Computed values

| compound | symmetry | system | theory | remark | calculated direct gap E_g,dir [eV] | measured |
|---|---|---|---|---|---|---|
| zincblende boron phosphide(110) slab | - | 16.1-Å-thick slab | rSCAN | - | 1.732 | BP (F-43m): smallest direct gap = 4.25 eV (film, photo- and electroreflectance) |
| K2BrI(110) slab | P4/mmm | 14.8-Å-thick slab | hybrid DFT (HSE06) | - | 4.300 | - |
| Al4PAs3(010) slab | Cm | 8.0-Å-thick slab | HSE06@PBE | - | 2.218 | - |
| indium monotelluride | P63/mmc | two-dimensional crystal, 3L | PBE+D3(BJ) | - | 0.836 | InTe (P63/mmc): band gap = 2.1 eV (film, 1 layer, scanning tunnelling spectroscopy) |
| B3 aluminum arsenide | - | - | hybrid DFT (HSE06) | - | 2.617 | smallest direct gap = 3.0 eV (zincblende) |
| MgZnTe2 | P3m1 | - | PBE0@PBE | - | 2.710 | - |
| Ge2STe(010) slab | Cm | 8.1-Å-thick slab | DFT (PBE) | - | 1.129 | - |
| BiSb3Te6 | Pm | two-dimensional crystal, layer number N = 1 | DFT-LDA | - | 0.906 | bulk BiSb3Te6 (alloy, R-3m): band gap = 0.17 eV (FTIR absorption edge) |
| Sb2SSeTe | Pm | two-dimensional crystal, 3L | PBE+D3 | doubtful: the gap is so narrow that the bands may be crossed or inverted | 0.221 | - |
| MgZnO2(11-20) slab | R3m | 4.9-Å-thick slab | DFT (PBE) | - | 2.270 | MgZnO2 (alloy, P63mc): band gap = 4.5 eV (film) |
| indium(I) iodide | Cmcm | two-dimensional crystal, 3L | DFT (PBEsol) | - | 1.415 | - |
| α-lead(II) oxide | P4/nmm | two-dimensional crystal, 4L | rev-vdW-DF2 | - | 1.996 | bulk PbO (P4/nmm): smallest direct gap = 2.84 eV (300 K, optical absorption) |
| CuPt-type InAlP2(11-20) slab | - | 4.0-Å-thick slab | rVV10 | - | 2.128 | Al0.5In0.5P (alloy, F-43m): smallest direct gap = 2.61 eV (film, 6e+17 carriers per cm³, p-type cladding layer in laser structure, photoreflectance) |
| Sn2GeSiO8 | Cmm2 | - | RPBE | - | 0.516 | - |
| Bi4S3Te3 | Cm | two-dimensional crystal, layer number N = 1 | HSEsol | - | 1.786 | bulk Bi2Te1.5S1.5 (alloy, R-3m): band gap = 0.2 eV (ARPES at 10-80 K) |
| hexagonal potassium antimonide(0001) slab | - | 5.3-Å-thick slab | HSE06@PBE | - | 1.042 | K3Sb (hexagonal, P63/mmc): band gap = 1.1 eV (n-type photocathode) |
| In2TeSe | Cm | - | PBE+D3(BJ) | - | 0.164 | - |
| silicon disulfide | - | slab cut parallel to the (110) plane, roughly 10 Å in thickness, outermost S sites occupied by Te | HSE06@PBE | - | 2.549 | - |
| germanium dioxide | - | slab cut parallel to the (101) plane, roughly 7 Å in thickness, outermost O sites occupied by S | PBE0@PBE | - | 2.628 | - |
| γ-GaSe | R3m | - | HSE06@PBE | - | 1.399 | band gap = 2.0 eV |
| Pb3SnO4 | Pm | two-dimensional crystal, 2L | hybrid DFT (HSE06) | - | 2.462 | - |
| MoSSe | Pnma | two-dimensional crystal, 3L | HSE06@PBE | - | 1.900 | - |
| LiSbO2 | P4mm | two-dimensional crystal, layer number N = 1 | PBE0@PBE | - | 4.680 | - |
| InGa5Te6 | Cm | - | hybrid DFT (HSE06) | - | 1.306 | - |